Calculated properties

CoRuPd$_4$Al$_6$ (I4/mmm, tetragonal) by LDA -> E$_f$ -0.8 eV/atom
2H-tungsten diselenide (P6$_3$/mmc, hexagonal) by RPA@r²SCAN -> E$_f$ -0.6 eV/atom; vs experiment: formation enthalpy = -185.3 kJ/mol, or -0.6402 eV/atom (298 K)
Sr$_4$PbS$_5$ (I4/mmm, tetragonal) by WC -> E$_f$ -2.0 eV/atom
PtAlSi (F$\bar{4}$3m, cubic) by RPA@r²SCAN -> E$_f$ -0.7 eV/atom
Zr$_2$CuAl$_2$ (P4/mbm, tetragonal) by PBEsol -> E$_f$ -0.4 eV/atom
TiMoRu$_2$ (Cmcm, orthorhombic) by PBEsol -> E$_f$ -0.3 eV/atom
ZrIrCoAl (F$\bar{4}$3m, cubic) by HSE06 -> E$_f$ -1.0 eV/atom
NbAlN$_2$ (I4$_1$/amd, tetragonal) by r²SCAN+rVV10 -> E$_f$ -1.2 eV/atom
HfScInAl (I4/mmm, tetragonal) by r2SCAN -> E$_f$ -0.4 eV/atom
Y$_2$ScRh$_3$Ni$_3$In$_3$ (Imm2, orthorhombic) by SevenNet-l3i5 (machine-learned potential) -> E$_f$ -0.6 eV/atom
ZnTiF$_6$ (zinc hexafluorotitanate) (Fm$\bar{3}$m, cubic) by r2SCAN -> E$_f$ -3.3 eV/atom
ScRu3C (Pm-3m) by SOGGA -> E$_f$ -0.3 eV/atom